DFT results

Ga2S3 (space group P2_1/c, No. 14) / r²SCAN+D4 / theoretical density 3.42 g/cc / E_compound − E_competing phases 50 meV atom⁻¹ [measured: Ga2S3 (monoclinic, wurtzite superstructure, Cc): density 3.77 g/cm³]
CaMgScF7 (space group Imma, No. 74) / r2SCAN / volume per atom 14.1 Å³/atom
KPrSiSe4 (space group P21) / r2SCAN (remark: 4f moments left out) / net magnetization 0.00 μB/atom
Cu4SiAs2P6 (space group C2/c, No. 15) / HSE06 / net magnetization 0.00 μB/atom
Cr5O6F6 (space group C2/m, No. 12) / HSE06 / E_g (HSE06) 0.06 eV
Ba6Zn5Ga5Si2 (space group P-6m2, No. 187) / r2SCAN / theoretical density 5.11 g/cc / E_compound − E_competing phases 22 meV atom⁻¹ / cohesive energy E_c 2.83 eV atom⁻¹ / electronic DOS g(E_F) 0.40 per eV per atom
ordered BSe0.5S0.5 (space group R-3m, No. 166) / a learned potential, quasi-harmonic to first order, on a structure that the potential relaxed and DFT didn't / mean linear thermal expansivity at room temperature calculated with a machine-learned force field (MLFF) 5.6 ppm/K / average linear CTE (300–1000 K, MLIP) 6.9 ppm/K / average Grüneisen parameter at room temperature from a machine-learning potential 0.27 / MLIP-predicted isochoric thermal pressure coefficient at room temperature 0.49 MPa/K / a-axis CTE at room temperature (MLIP) 4.9 ppm/K / b-axis CTE at room temperature (ML potential) 4.9 ppm/K
Cs2CrCl4 (space group Cmce) / r2SCAN / conduction-band-edge exchange splitting ΔE_ex 1.60 eV
CsPt3Bi3 (space group P-3m1, No. 164) / r²SCAN+rVV10 / compression modulus 32 GPa
Ba2NiTiO6 (space group R-3m) / r2SCAN / volume per atom 12.8 Å³/atom
EuZr(BO3)2 (space group P6_3/m, No. 176) / r2SCAN / formation energy -3.13 eV atom⁻¹
Co2Pt (space group Immm, No. 71) / r2SCAN / highest magnetic moment on any atom 2.09 Bohr magnetons / saturation magnetization 1.35 T / magnitude of the spin polarisation of the Fermi-level density of states 72 % / energy by which FM order is favored over the best competing order 131 meV per magnetic atom
defect chalcopyrite HgAl2Se4 (space group I-4) / PBE / volume per atom 26.9 Å³/atom [measured: volume 24.99 Å³/atom (diffraction)]
Ni2SiP3 (space group P2_1, No. 4) / r2SCAN / calculated band gap E_g 0.00 eV
davemaoite (CaSiO3) (space group Pm-3m, No. 221) / r2SCAN / volume per atom 9.1 Å³/atom [measured: CaSiO3 (P-1): volume 12.18 Å³/atom (diffraction)]
TlCaI3 (space group Cmcm, No. 63) / PBE / net magnetization 0.00 μB/atom
Mg3O(CN2)2 (space group R3m, No. 160) / r2SCAN / theoretical density 2.50 g/cc / E_compound − E_competing phases 106 meV atom⁻¹ / cohesive energy E_c 5.33 eV atom⁻¹
LuF3 (space group R-3c) / HSE06 / calculated min. direct gap 9.22 eV
rutile-type CrO2 / r2SCAN / highest magnetic moment on any atom 1.83 Bohr magnetons / saturation magnetization 0.83 T / magnitude of the spin polarisation of the Fermi-level density of states 100 % [measured: saturation magnetisation 0.647 T (rutile, 293 K)]
LiAlSe2 (space group I-42d, No. 122) / HSEsol / net magnetization 0.00 μB/atom
KFeF4 (space group Pnma, No. 62) / r²SCAN+U+rVV10 / highest magnetic moment on any atom 4.02 Bohr magnetons / saturation magnetization 0.00 T / energy by which FM order is favored over the best competing order -86 meV per magnetic atom
Sr2ScSbO6 (space group R-3, No. 148) / r2SCAN / volume per atom 13.0 Å³/atom
Tl2InReO6 (space group Fm-3m, No. 225) / HSE06 / calculated min. direct gap 2.44 eV
LaThBr (space group P-3m1, No. 164) / r²SCAN+rVV10 (remark: the magnetic order is undecided) / highest magnetic moment on any atom 0.17 Bohr magnetons / saturation magnetization 0.09 T / magnitude of the spin polarisation of the Fermi-level density of states 7 % / energy by which FM order is favored over the best competing order 0.0 meV per magnetic atom